AuPt2Zn (space group I-4m2), under biaxial strain of -3% in the (001) plane, other dimensions fixed; MACE-MPA-0 (machine-learned potential) (remark: without LO-TO splitting); highest Γ-point phonon frequency: 188 1/cm
Ga2NP (space group P-4m2); PBEsol (remark: without LO-TO splitting); highest Γ-point phonon frequency: 534 1/cm
ScAl5N6 (space group P31m); PET-OMAD-S (machine-learned potential) (remark: without LO-TO splitting); highest Γ-point phonon frequency: 742 1/cm
Ru2AgCu3 (space group Amm2), 1.5 GPa; r2SCAN (remark: without LO-TO splitting); highest Γ-point phonon frequency: 235 1/cm
SrVO2 (space group R-3m); r2SCAN (remark: not the ground state; without LO-TO splitting); highest Γ-point phonon frequency: 450 1/cm
NiPtAg2O4 (space group P2/m), -1.5% uniaxial strain along [010]; BEEF-vdW (remark: without LO-TO splitting); highest Γ-point phonon frequency: 598 1/cm
ordered Hf0.5Zr1.5Pd (space group P4mm), 4 GPa; HSE06 (remark: without LO-TO splitting); highest Γ-point phonon frequency: 241 1/cm
Ti3Ru3C2N4 (space group P3m1); PBEsol (remark: without LO-TO splitting); highest Γ-point phonon frequency: 709 1/cm
ZrRuNiSi2 (space group I-4m2); PBEsol (remark: without LO-TO splitting); highest Γ-point phonon frequency: 522 1/cm
Cd4STe3 (space group Amm2); PBEsol (remark: without LO-TO splitting); highest Γ-point phonon frequency: 242 1/cm
GaBP2 (space group P3m1); r2SCAN (remark: without LO-TO splitting); highest Γ-point phonon frequency: 714 1/cm
alpha-nitrogen (N), 2 GPa; MACE-MPA-0+D3(BJ) (machine-learned potential) (remark: without LO-TO splitting); highest Γ-point phonon frequency: 2427 1/cm; vs experiment: N2 (Pa-3) at ambient pressure: highest zone-centre phonon 2328 cm⁻¹ (Raman)
dolomite CaMgC2O6 (space group R-3), ε_[0001] = +1%, uniaxial; PBEsol (remark: without LO-TO splitting); highest Γ-point phonon frequency: 1440 1/cm; vs experiment: unstrained CaMgC2O6 (R-3): highest zone-centre phonon 1441 cm⁻¹ (295 K, Raman)
Ba2AuAs (space group R-3m); PET-MAD-S 1.6+D3(BJ) (machine-learned potential) (remark: without LO-TO splitting); highest Γ-point phonon frequency: 135 1/cm
La2SbTe (space group R-3m); SG4 (remark: without LO-TO splitting); highest Γ-point phonon frequency: 155 1/cm
W3Fe5 (space group P4/mmm), 1.5 GPa; r2SCAN (remark: without LO-TO splitting); highest Γ-point phonon frequency: 313 1/cm
InCl2Br (space group C2/m); HSE06+D3 (remark: without LO-TO splitting); highest Γ-point phonon frequency: 280 1/cm
B5P3Sb2 (space group R3m); PET-MAD-S 1.6 (machine-learned potential) (remark: without LO-TO splitting); highest Γ-point phonon frequency: 803 1/cm
MgCdZnSe3 (space group P6_3mc); PET-OMAD-S (machine-learned potential) (remark: without LO-TO splitting); highest Γ-point phonon frequency: 314 1/cm
Cs2ZrCl4Br2 (space group C2/m); vdW-DF2 (remark: without LO-TO splitting); highest Γ-point phonon frequency: 282 1/cm
Na4InI5 (space group Immm); PET-MAD-S 1.6 (machine-learned potential) (remark: without LO-TO splitting); highest Γ-point phonon frequency: 155 1/cm
tetragonal rutile tin(IV) oxide, ε_[110] = -0.8%, uniaxial; HSE06 (remark: without LO-TO splitting); highest Γ-point phonon frequency: 784 1/cm; vs experiment: unstrained SnO2 (rutile, P42/mnm): highest zone-centre phonon 779.5 cm⁻¹ (powder, 80 K, Raman spectroscopy)
CuAlSe2 (copper aluminum selenide) (space group P4_2/m), under biaxial strain of +2.25% in the (001) plane, other dimensions fixed; r2SCAN (remark: without LO-TO splitting); highest Γ-point phonon frequency: 434 1/cm
Pt2CoAl3 (space group P4/mmm), uniaxial strain ∥ [110]: +1.5%, transverse dimensions constant; r2SCAN (remark: without LO-TO splitting); highest Γ-point phonon frequency: 348 1/cm
WTaRh6 (space group P-6m2); MACE-MPA-0 (machine-learned potential) (remark: without LO-TO splitting); highest Γ-point phonon frequency: 244 1/cm
MgCdZn2S4 (space group P-42m), biaxially strained by +2% in the (001) plane; r2SCAN (remark: without LO-TO splitting); highest Γ-point phonon frequency: 345 1/cm
TiMo2SiC4 (space group P3m1); r2SCAN (remark: without LO-TO splitting); highest Γ-point phonon frequency: 763 1/cm
MnP-type vanadium(II) sulfide, under biaxial strain of +1% in the (001) plane, other dimensions fixed; PBEsol (remark: without LO-TO splitting); highest Γ-point phonon frequency: 400 1/cm
Sc6As2PSe3 (space group C2/m), ε_[100] = +1.2%, uniaxial; r2SCAN (remark: without LO-TO splitting); highest Γ-point phonon frequency: 303 1/cm
MnCo3Ga4 (space group P4/mmm), ε_[001] = +1%, uniaxial; PET-OMat-S (machine-learned potential) (remark: doubtful: it relaxed to a cell whose proportions differ from the given one's by over 8%; without LO-TO splitting); highest Γ-point phonon frequency: 246 1/cm
ZnCd5Se2Te4 (space group P3m1); PBEsol (remark: without LO-TO splitting); highest Γ-point phonon frequency: 189 1/cm
Zr3Pt4Sb4 (space group I-42m); PET-OMAD-S (machine-learned potential) (remark: without LO-TO splitting); highest Γ-point phonon frequency: 222 1/cm